Computed values

TaNbC (#156)
functional: rVV10
calculated energy band gap: 0.00 eV

NbW2 (#139)
functional: LDA
C13: 184.9 GPa
C33: 471.2 GPa
C44: 112.9 GPa
Voigt-Reuss-Hill Poisson ratio ν_VRH: 0.307
longitudinal sound speed in the polycrystalline material: 5.304 km/s
transverse sound velocity vt of the polycrystalline aggregate: 2.797 km/s

lonsdaleite elemental silicon, +2% equibiaxial strain in (0001)
functional: PBEsol
transverse sound velocity vt of the polycrystalline aggregate: 5.132 km/s
Debye temperature from elastic wave velocities: 614.9 K
measured: unstrained Si (Fd-3m): transverse speed of sound 5.4 km/s; unstrained Si (phase not stated): Debye temperature 658 K (1 to 100 K, calorimetric)

body-centered cubic molybdenum
functional: optB88-vdW
near-Fermi-level density of states (DOS, window half-width ≈ 0.2 eV): 0.637 states/eV per atom
Fermi-surface average of vF: 8.017 10⁵ m/s
free-carrier plasma energy averaged over all directions: 8.723 eV
orientation-averaged ρλ product: 5.851 10⁻¹⁶ Ω m²
measured: plasma energy 7.2 eV (295 K, Drude fit); Mo (Im-3m): product of resistivity and mean free path 7.7 10⁻¹⁶ Ω m² (film, 295 K, by Fuchs' model, Fuchs-Sondheimer fit of resistivity against thickness)

RhAl (P3m1)
functional: r²SCAN
average volume per atom: 14.4 A^3/atom

SrMg2N2 (#164), -0.8% uniaxial strain parallel to [11-20]
functional: PET-MAD-S 1.6 (machine-learned potential)
total energy per atom referenced to zero strain: 0.508 meV atom⁻¹
uniaxial stress (+ tensile, − compressive): -1.386 GPa

half-Heusler ScNiSb
functional: LDA
remark: doubtful: the gap is so narrow that the bands may be inverted
conduction-band effective mass: 0.80 m0

full-Heusler HfNi2Sn (Fm-3m)
functional: PBEsol
near-Fermi-level density of states (DOS, window half-width ≈ 0.2 eV): 0.523 states/eV per atom
Fermi-surface average of vF: 4.035 10⁵ m/s
Voigt-Reuss-Hill Poisson ratio ν_VRH: 0.355
longitudinal sound speed in the polycrystalline material: 4.607 km/s
transverse sound velocity vt of the polycrystalline aggregate: 2.183 km/s
Debye temperature from elastic wave velocities: 297.6 K
measured: Debye temperature 280 K (Heusler)

TaMoCO (#156), using the TaMoCN cell parameters
functional: PBE
near-Fermi-level density of states (DOS, window half-width ≈ 0.2 eV): 0.513 states/eV per atom
Fermi-surface average of vF: 4.071 10⁵ m/s

YGaN2 (P3m1), -1.5% biaxial strain in the (11-20) plane
functional: LDA
average volume per atom: 14.1 A^3/atom

ordered In0.5Ga0.5N (#156), +1.2% equibiaxial strain in (0001)
functional: GLLB-SC
conduction-band effective mass: 0.10 m0

vanadium(II) selenide (#194)
functional: TPSS
remark: not the ground state
near-Fermi-level density of states (DOS, window half-width ≈ 0.2 eV): 0.591 states/eV per atom
Fermi-surface average of vF: 3.256 10⁵ m/s
DOS spin polarization near EF: 31.01 %
maximum site-projected spin moment: 1.900 μ_B

TiAs (P63/mmc), on the lattice of TiS
functional: PBEsol
mean nearest-neighbour (NN) spacing: 2.450 Å
mean distance d_avg of the 6 nearest atoms from the As site: 2.450 Å

KSnP (#194), using the KZnP cell parameters
functional: PBEsol
near-Fermi-level density of states (DOS, window half-width ≈ 0.2 eV): 0.567 states/eV per atom

2H-LiNbS2
functional: TASK
calculated energy band gap: 1.05 eV

anatase titanium(IV) oxide, under 1.5 GPa pressure
functional: PET-OMAD-S (machine-learned potential)
average volume per atom: 11.2 A^3/atom
measured: TiO2 (I41/amd) at ambient pressure: volume 11.36 Å³/atom (diffraction)